First-principles data

Q: What does optB88-vdW give for Ta3Pt in Cmmm (pressure: 8 GPa)?
A: The density of states N(E) averaged over approximately EF ± 0.2 eV is 0.931 states/eV per atom and the average vF is 4.085 10⁵ m/s.

Q: What does HSE06 give for Ag3Cd2AsO6 in C2/m?
A: The heat of formation is -0.80 eV/atom.

Task: estimate the SevenNet-l3i5 (machine-learned potential) result for Pb2TaNbO7 in Amm2 (remark: without LO-TO splitting).
Answer: top zone-centre optical mode 797 cm-1

Q: What does r²SCAN+D3(BJ) give for Hf2Sn3Se10 in C2/m ((001) biaxial strain, ε = -0.75%)?
A: The density of states N(E) averaged over approximately EF ± 0.4 eV is 0.151 states/eV per atom, the strain energy is 0.833 meV per atom and the average in-plane stress (tensile positive) is -0.609 GPa.

Task: estimate the r²SCAN result for Sr4Cu6AlGa in Fmm2 (same cell size and shape as Sr4Au6AlGa).
Answer: density of states N(E) averaged over approximately EF ± 0.4 eV 0.564 states/eV per atom

Q: What does vdW-DF3-opt1 give for Cs2AgAuS2 in P-6m2?
A: The heat of formation is -0.76 eV/atom.

Q: What does optB88-vdW give for C16H10ZnN4O2 in P-1?
A: The calculated minimum direct energy gap is 2.545 eV.

Task: estimate the HSE06 result for SnGe2C3Si2 in P1.
Answer: calculated minimum direct energy gap 0.615 eV

Q: What does PBEsol give for Mg2Hg2SSe3 in P3m1?
A: The elastic constant C44 is 12.57 GPa, the Poisson's ratio from the Hill-averaged bulk and shear moduli is 0.372, the isotropic aggregate VP is 3.546 km/s, the transverse sound velocity vt of the polycrystalline aggregate is 1.599 km/s and the Debye characteristic temperature from elastic data is 179.6 K.

Task: estimate the r²SCAN result for Hf5Al2C3 in R-3m.
Answer: density of states N(E) averaged over approximately EF ± 0.2 eV 0.224 states/eV per atom

Task: estimate the BEEF-vdW result for V4Nb2MoWSe16 in Amm2.
Answer: maximum spin magnetic moment on a single atom 1.055 μ_B

Q: What does AK13 give for HgCd3Zn4Te8 in R3m (shear strain of +1.2% between the [0001] and [1-100] directions)?
A: The hole conductivity effective mass (directional harmonic mean) is 0.295 m_e.

Q: What does LDA give for Mg2SnSiAs4 in I-4 ((100) biaxial strain, ε = +2%)?
A: The calculated minimum direct energy gap is 0.909 eV.

Q: What does r²SCAN+D3(BJ) give for tungsten sulfide selenide (WSeS) in C2/m (65% unlike-species pairs, C2/m ordering)?
A: The calculated energy band gap is 1.11 eV.
In the lab, WSeS (P3m1) shows an optical gap of 1.89 eV (film, 1 layer, 4 K, reflectance contrast and photoluminescence).

Task: estimate the HSEsol result for VFeGa in I4mm.
Answer: density of states N(E) averaged over approximately EF ± 0.2 eV 0.263 states/eV per atom, average vF 3.322 10⁵ m/s, shear modulus (VRH average) 91.56 GPa, Hill Young's modulus EH 241.7 GPa, elastic constant C11 399.2 GPa and elastic constant C12 126.3 GPa

Task: estimate the PET-MAD-S 1.6 (machine-learned potential) result for SrPtSn2 in Cmcm.
Answer: shear modulus (VRH average) 16.46 GPa, Hill Young's modulus EH 45.35 GPa, Poisson's ratio from the Hill-averaged bulk and shear moduli 0.378, isotropic aggregate VP 3.200 km/s, transverse sound velocity vt of the polycrystalline aggregate 1.418 km/s and Debye characteristic temperature from elastic data 160.0 K